[r2SCAN meta-GGA] IrAs3 (Im-3): mean atomic volume = 19.3 Å³/atom; vs expt.: volume 18.97 Å³/atom (diffraction)
[PET-OMat-S (machine-learned potential)] orthorhombic MgCdSSe (Pmm2, No. 25): mean atomic volume = 26.4 Å³/atom
[rev-vdW-DF2] bcc Fe (Im-3m, No. 229): mean atomic volume = 11.1 Å³/atom; vs expt.: volume 11.78 Å³/atom (298 K, diffraction)
[PET-OMat-S (machine-learned potential)] monoclinic BaPI (Cc, No. 9), +2.4% biaxial strain in the (010) plane: mean atomic volume = 38.0 Å³/atom
[SevenNet-0 (machine-learned potential)] HfTiO4 (I41md), +1.5% biaxial strain in the (001) plane: mean atomic volume = 12.0 Å³/atom
[SCAN] trigonal RhCo2Ag (P3m1, No. 156): mean atomic volume = 13.1 Å³/atom
[MACE-MPA-0 (machine-learned potential)] tetragonal EuHfO2S (P4/mmm, No. 123): mean atomic volume = 17.3 Å³/atom
[Stillinger-Weber (force field)] zincblende ZnS, at 6 GPa: mean atomic volume = 18.8 Å³/atom; vs expt.: ZnS (F-43m) at ambient pressure: volume 19.09 Å³/atom (diffraction)
[PET-OMat-S (machine-learned potential)] cubic BaSnO3 (Pm-3m), -1.5% uniaxial strain along [001]: mean atomic volume = 14.6 Å³/atom; vs expt.: unstrained BaSnO3 (Pm-3m): volume 13.87 Å³/atom (diffraction)
[PET-OMat-S (machine-learned potential)] A15 V3Pt, +1% uniaxial strain along [001]: mean atomic volume = 14.0 Å³/atom; vs expt.: unstrained V3Pt (Pm-3n): volume 13.95 Å³/atom (diffraction)
[PBE+D3] orthorhombic Sr2CdP2 (Ibam, No. 72): mean atomic volume = 26.9 Å³/atom
[DFT-LDA] tetragonal SnF4 (I4/mmm, No. 139), -0.8% biaxial strain in the (001) plane: mean atomic volume = 12.0 Å³/atom; vs expt.: unstrained SnF4 (I4/mmm): volume 13.01 Å³/atom (diffraction)
[PET-MAD-S 1.6 (machine-learned potential)] CsKPtF6 (F-43m), +2% uniaxial strain along [111]: mean atomic volume = 18.5 Å³/atom
[DFT (PBE)] rhombohedral La3YO6 (R-3, No. 148), -2% biaxial strain in the (0001) plane: mean atomic volume = 17.4 Å³/atom
[DFT (PBE)] monoclinic AgCu5Sn2 (Pm, No. 6): mean atomic volume = 15.8 Å³/atom
[SevenNet-l3i5 (machine-learned potential)] Zr2TiVC4 (Pmmm), +3% uniaxial strain along [100]: mean atomic volume = 11.7 Å³/atom